Calculated properties

Within DFT (r2SCAN), a neutral vacant Ni site (Va_Ni) (3-fold site) in Ni20B6Sn3 (#225) (29-site supercell) (remark: doubtful) is found to have a total spin magnetic moment of the cell of 0.001 μ_B. The (0001) surface of rhombohedral YOF (R-3m) (12.5 Å film) was studied in PET-OMAD-S (machine-learned potential), where its surface energy per unit area equals 1.1 J m⁻². SnSb2Te4 (#166) was studied in rev-vdW-DF2, where its a-axis lattice constant equals 4.366 Å and its lattice constant c equals 41.53 Å. As measured, it has a = 4.296, c = 41.542 Å (powder X-ray diffraction at room temperature). Within MACE-MPA-0 (machine-learned potential), cubic antiperovskite PbCa3O is found to have a bulk modulus B_0 of 53 GPa. The (010) surface plane of TiGeSi (#43) (6.5-Å-thick slab) was studied in DFT-PBE, where its density of electronic states g(E) within roughly 0.2 eV on either side of the Fermi level equals 0.963 states/eV per atom. 3R-molybdenum(IV) sulfide (#160) was studied in r2SCAN+rVV10, where its computed largest eigenvalue gap in the neighborhood of the Fermi level equals 0.995 eV and its computed electronic gap between occupied and empty levels equals 0.995 eV. Within DFT (LDA), AlInAsSb (#160) is found to have a density of electronic states g(E) within roughly 0.2 eV on either side of the Fermi level of 0.442 states/eV per atom. Within DFT (r2SCAN), Ni substituting for Pt in orthorhombic PtSi (Pnma) (1 in 16) (remark: doubtful: it includes the strain energy of another functional's geometry) is found to have an energy of substitution of 0.4 eV. Cr3VTe6 (#148) was studied in DFT-PBE (remark: doubtful: the cell and its end members may not have kept one structure), where its mixing enthalpy with respect to R-3 V2Te3 and R-3 Cr2Te3 equals -19.17 meV per atom. A neutral native N interstitial (N_i) in Hf2MgN3I (#123) (28-site supercell, all Δμ = 0 relative to the elemental phases) was studied in SevenNet-0 (machine-learned potential), where its formation enthalpy equals 1.4 eV. Within WC, a vanadium-for-Ti substitution in cubic Laves phase Co2Ti (site fraction 1/8) (remark: doubtful) is found to have a total spin magnetic moment of the cell of 0.014 μ_B. Within DFT (LDA), the (100) surface plane of rutile iridium dioxide (11.3-Å-thick slab) is found to have a density of electronic states g(E) within roughly 0.2 eV on either side of the Fermi level of 0.807 states/eV per atom. Within DFT (r2SCAN), the (110) surface plane of ferroelectric sodium nitrite (8.9-Å-thick slab) is found to have a computed energy band gap of 2.9 eV. Experiment gives bulk NaNO2 (Imm2) an optical gap of 3.22 eV (77 K, optical absorption onset). The (010) surface plane of Ga3P2As (#8) (17.5-Å-thick slab) was studied in PBE0@PBE, where its electron affinity (EA) equals 3.6 eV. The (010) surface of SiO2 (Pna21) (14.2 Å film) was studied in rigid-ion Morse (force field) (remark: doubtful), where its surface energy per unit area equals 2.0 J m⁻². Experiment gives SiO2 (amorphous) a mean surface energy of 0.259 J/m² (296 K, surface in air, HF solution calorimetry). The (010) surface of CoNiCu (Imm2) (3.5 Å film) was studied in EAM (force field), where its surface energy per unit area equals 1.9 J m⁻². A sheet of VBr3 (R-3) (2 layers) was studied in hybrid DFT (HSE06), where its computed energy band gap equals 2.3 eV. A neutral Ag-on-Ga antisite defect (Ag_Ga) in chalcopyrite AGS (32-site supercell, all Δμ = 0 relative to the elemental phases) was studied in PET-OMat-S+D3(BJ) (machine-learned potential), where its formation enthalpy equals 2.9 eV. The (100) surface plane of rutile vanadium dioxide (6.8-Å-thick slab) was studied in DFT-PBEsol, where its density of electronic states g(E) within roughly 0.2 eV on either side of the Fermi level equals 0.428 states/eV per atom, its electron spin polarization in an energy window around E_F equals 74.57 % and its max. atomic spin moment m_s equals 1.126 μ_B. Within mBJ, an Al-for-Si substitution (Al_Si) in β-silicon nitride (#176) (site fraction 1/12) (remark: doubtful) is found to have a total spin magnetic moment of the cell of 0.983 μ_B. Within DFT-PBE, a Sb-for-Zr substitution (Sb_Zr) in ordered Hf0.5Zr0.5O2 (#12) (16.7% Sb substitution) is found to have an a-axis lattice constant of 11.47 Å, a unit cell dimension b of 4.032 Å, a lattice constant c of 8.064 Å, a ⟨d⟩ from the doped site to its 6 NNs of 2.144 Å and a volume change per atom of 0.667 %. AlH3 (Fd-3m) was studied in DFT-PBEsol, where its total (electronic + ionic) dielectric constant equals 8. A neutral Sc-on-Al antisite defect (Sc_Al) in Al2ScGa3N6 (#157) (36-site supercell) was studied in DFT-PBE, where its mean outward NN displacement Δr around the defect equals 0.150 Å and its largest displacement magnitude among host-lattice atoms equals 0.161 Å. Within DFT-PBEsol, the (101) surface of tetragonal WSi2 (I4/mmm) (9.0 Å film) is found to have a density of electronic states g(E) within roughly 0.2 eV on either side of the Fermi level of 0.452 states/eV per atom. A nanosheet of lanthanum tritelluride (#63) (1-layer-thick film) was studied in DFT (LDA), where its ΔE_f equals -1.1 eV/atom. Within RPBE, a P-for-Se substitution (P_Se) in a sheet of zirconium diselenide (4.17% P substitution) is found to have a work function Φ of 5.6 eV. Al3PAs2 (#44) was studied in HSE06@PBE, where its computed energy band gap equals 2.1 eV. Within DFT-PBEsol, the (100) surface plane of La2Si3N4O3 (#113) (11.7-Å-thick slab) is found to have a mean nearest-neighbour distance of 1.774 Å, a slab thickness between the outermost nuclei of 10.31 Å and a minimum nearest-neighbour distance of 1.578 Å. Within DFT-PBE, an In-for-Sn substitution (In_Sn) (site 1 of 3) in Bi2Sn6AuNi (#5) (16.7% In substitution) is found to have a density of electronic states g(E) within roughly 0.4 eV on either side of the Fermi level of 0.482 states/eV per atom. Within DFT-PBEsol, C49-titanium disilicide is found to have a density of electronic states g(E) within roughly 0.4 eV on either side of the Fermi level of 0.284 states/eV per atom. Within DFT-PBE, the (001) surface of CoNiGeSi (P21/m) (11.7 Å film) is found to have a density of electronic states g(E) within roughly 0.2 eV on either side of the Fermi level of 0.614 states/eV per atom. Within PBEsol+D3(BJ), Pb2K2PSb (#156) is found to have a computed largest eigenvalue gap in the neighborhood of the Fermi level of 0.286 eV and a computed electronic gap between occupied and empty levels of 0.286 eV.